Simulation summary

Crystal; Space group; Case; Method; Remark; Result; experimental value
SnHf2F11; Ibam, orthorhombic; -; hybrid DFT (HSE06); -; calculated band-gap energy 1.58 eV; -
C10H14O4Pd; P21/c; -; r2SCAN + spin-orbit coupling; -; "spin splitting of the valence band 0.00 meV; valence-band spin-splitting coefficient α 0.00 eV Å; conduction band spin-splitting energy 0.00 meV; spin-splitting strength α in the conduction band 0.00 eV Å"; -
Bi2Dy4S9; Pnma, orthorhombic; -; r2SCAN shifted to the HSE06 gap; 4f levels left out; "calculated E_onset − Eg 0.39 eV; direct optical absorption onset E_onset at 10 μm⁻¹ 2.69 eV; coefficient of direct absorption for 589 nm light 1.1 per μm; theoretical maximum power conversion efficiency of a 0.5 μm thick solar cell from direct absorption 17.7 %"; -
RhAgO2; P6_3/mmc, hexagonal; -; hybrid DFT (HSE06); -; "calculated minimum direct band gap 2.46 eV; calculated electronic band gap Eg with SOC included 2.11 eV"; RhAgO2 (R-3m): band gap 1.7 eV (powder, diffuse reflectance)
In2ZnRh4Y; P4/mmm, tetragonal; -; DFT (r2SCAN); -; "average Bader charge of Y 1.64 e; average Bader charge of Rh -0.77 e; average Bader charge of Zn 0.43 e; average Bader charge of In 0.51 e"; -
BiSn2As; R-3m, rhombohedral; -; r2SCAN+rVV10; -; "plasma energy 8.52 eV; RMS Fermi velocity 12.7 ×10⁵ m/s; resistivity–mean free path product (ρλ) 9.26 ×10⁻¹⁶ Ω m²; ħω_p,min 8.26 eV; largest intraband plasma frequency 8.64 eV; product of resistivity and electron mean free path along the most favourable axis 8.81 ×10⁻¹⁶ Ω m²"; -
CuKP3O9; P1, triclinic; -; r2SCAN+U; -; "Vzz(K) -2.86 ×10²¹ V/m²; K quadrupolar asymmetry parameter ηQ 0.44; magnitude of the K quadrupole coupling constant 4.16 MHz; highest K NQR frequency 2.15 MHz; Vzz(Cu) 28.5 ×10²¹ V/m²; Cu quadrupolar asymmetry parameter ηQ 0.02"; -
AlFe3; Pm-3n, cubic; -; DFT (r2SCAN); -; "number of 3d electrons per iron atom in filled states 6.8; occupied Fe 3d band centre relative to EF -2.50 eV; number of 3p electrons per aluminum atom in filled states 2.7; occupied Al 3p band centre relative to EF -3.54 eV"; -
Pd4SrAs6; C2/c, monoclinic; -; DFT (r2SCAN); -; "Vzz(Sr) -3.56 ×10²¹ V/m²; Sr quadrupolar asymmetry parameter ηQ 0.58; magnitude of the Sr quadrupole coupling constant 26.3 MHz; highest Sr NQR frequency 4.26 MHz"; -
AlAuMoTi; Pmmm, orthorhombic; -; DFT (r2SCAN); -; "spectral reflectance R(λ) at 450 nm 52 %; spectral reflectance R(λ) at 550 nm 50 %; spectral reflectance R(λ) at 633 nm 53 %; spectral reflectance R(λ) at 650 nm 55 %"; -
Pu2Si2O7; C2/m, monoclinic; -; r2SCAN+U; -; formation energy from the elements -3.37 eV atom⁻¹; -
C16H9ClF3N3O2; Pc; -; r2SCAN+rVV10; -; "average Bader charge of C 0.32 e; average Bader charge of H 0.14 e; average Bader charge of O -0.80 e; average Bader charge of N -0.81 e; average Bader charge of Cl -0.24 e; average Bader charge of F -0.68 e"; -
Hf2CoIr; Fm-3m; 193Ir Mössbauer spectrum; DFT (r2SCAN); -; isomeric shift of iridium referred to Ir metal 2.00 mm/s; -
ZrHfSc2O; P4/mmm, tetragonal; -; DFT (r2SCAN); -; "volume-normalized absorption cross section of a small nanosphere in water (400–700 nm) 19 μm²/μm³; volume-normalized absorption cross section of a small nanosphere in water (700–1350 nm) 5.7 μm²/μm³"; -
Ga2PdSc2; C2/m, monoclinic; -; DFT (r2SCAN); -; formation energy from the elements -0.79 eV atom⁻¹; -
RuAm2LiO6; P2_1/c, monoclinic; -; DFT (r2SCAN); -; formation energy from the elements -2.44 eV atom⁻¹; -